At the DFT-PBEsol level, tetragonal Ti4Fe intermetallic [I4/m, no. 87] (external pressure of 3 GPa) (remark: without LO-TO splitting) shows a highest optical phonon frequency at Γ of 293 1/cm.
According to HSE12s, InGaBAlAs4 [Pm] has a V/N of 21.6 A^3/atom.
According to PBEsol+DMFT, PdPbF6 [R-3m] has a largest long-lived d-shell local moment in the paramagnetic state of 0.055 Bohr magnetons and a max. d-shell μ_inst of 1.019 Bohr magnetons.
According to MACE-MPA-0 (machine-learned potential), SrLuAuS3 [Cmcm] has a ΔHf of -1.55 eV per atom.
According to PET-OMAD-S (machine-learned potential), tetragonal ZrTi2Ru intermetallic [P4mm, no. 99] has a V/N of 16.7 A^3/atom.
At the DFT (r2SCAN) level, cubic ZrRh2Zn intermetallic [Fm-3m, no. 225] shows a V/N of 15.3 A^3/atom.
According to DFT (r2SCAN), ilmenite-type NaNbO3 [R-3] (-1% biaxial strain in the (0001) plane) (remark: without LO-TO splitting) has a highest optical phonon frequency at Γ of 804 1/cm.
At the HSE06+BSE level, zinc-blende gallium mononitride [F-43m, no. 216] shows an index of refraction at 589 nm (excitons included) of 2.456. As measured, it has a refractive index of 2.3 (zinc blende, infrared).
According to TASK, half-Heusler ZrRhBi has an electron effective mass of 1.47 m_0.
According to hybrid DFT (HSE06), In2Te [Cmcm] (+1% biaxial strain in the (100) plane) has a V/N of 31.6 A^3/atom.
At the PET-MAD-S 1.6 (machine-learned potential) level, rhombohedral gold aluminum sulfide AuAlS2 [R-3m, no. 166] (+2% (0001) biaxial strain) shows a V/N of 20.1 A^3/atom.
According to optB88-vdW, orthorhombic Ti3Ta2NbMo3Al3 [Cmm2, no. 35] (remark: doubtful: it includes the strain energy of another functional's geometry) has a ΔHf of -0.28 eV per atom.
According to DFT (LDA), tetragonal In (indium metal) [I4/mmm, no. 139] (+2% [001] uniaxial strain) has a mean density of states in a window of roughly ±0.2 eV centred on EF of 0.430 states/eV per atom, an average electron speed at the Fermi level of 15.12 10⁵ m/s, an isotropically averaged Drude plasma energy of 10.17 eV, a Drude plasma frequency for light polarized in the basal plane of 10.15 eV, a ħω_p,c of 10.23 eV and a mean ρ0 × λ over crystal directions of 7.603 10⁻¹⁶ Ω m². In the lab, unstrained In (I4/mmm) shows a plasma energy of 10.9 eV (unrestricted Drude plus two-Lorentz fit).
According to DFT (r2SCAN), orthorhombic Ge7Sn3 [Imm2, no. 44] has a lowest q = 0 optical phonon frequency ν_opt (minus sign if imaginary) of 48.42 1/cm.
At the DFT (r2SCAN) level, tetragonal magnesium mercury oxide Mg4HgO5 [I4/m, no. 87] shows a calculated density of 5.985 g cm⁻³, a mean nearest-neighbour distance of 2.058 Å, a cell parameter a of 6.971 Å, a c-axis length of 4.314 Å and an average Hg-site bond length (6 nearest neighbors) of 2.333 Å.
At the PET-MAD-S 1.6 (machine-learned potential) level, tetragonal magnesium silver tin selenide MgAg2SnSe4 [P-42m, no. 111] (-1.5% [001] uniaxial strain) shows a lowest q = 0 optical phonon frequency ν_opt (minus sign if imaginary) of 23.60 1/cm.
According to DFT-PBEsol, L12 scandium trialuminide has a V/N of 16.9 A^3/atom.
At the DFT-PBEsol level, tetragonal BeNaAgSiSe4 [I-4, no. 82] (-2.4% [110] uniaxial strain) shows a total energy per atom referenced to zero strain of 1.050 meV per atom and a tension-positive uniaxial stress of -0.644 GPa.
According to EAM (force field), tetragonal TaNi intermetallic [P4/nmm, no. 129] (+1.5% (001) biaxial strain) has a lowest q = 0 optical phonon frequency ν_opt (minus sign if imaginary) of 111.0 1/cm.
According to PET-OMat-S (machine-learned potential), HfPdCoSi2 [I-4m2] has an incompressibility of 173 GPa.
According to DFT-PBEsol, tetragonal sodium barium sulfide Na2BaS2 [I4/mmm, no. 139] has an elastic stiffness c13 of 20.19 GPa, an elastic stiffness c33 of 83.81 GPa, an elastic stiffness c44 of 8.16 GPa, an aggregate compressional wave velocity VP of 4.173 km s⁻¹, a vt (polycrystal) of 2.119 km s⁻¹ and a ΘD (elastic) of 245.1 K.
At the AK13 level, Mg3Zn2S3Se2 [R3m] (at 3 GPa) shows a calculated band-gap energy of 3.73 eV.
According to evGW@r²SCAN, cubic ZrAuIn intermetallic [F-43m, no. 216] has a calculated Eg^dir of 1.018 eV.
At the OFR2 level, rock-salt HfN [Fm-3m] (-1.2% uniaxial strain along [111]) shows a V/N of 11.3 A^3/atom. Measurements on unstrained HfN (Fm-3m) find a volume of 11.53 Å³/atom (diffraction).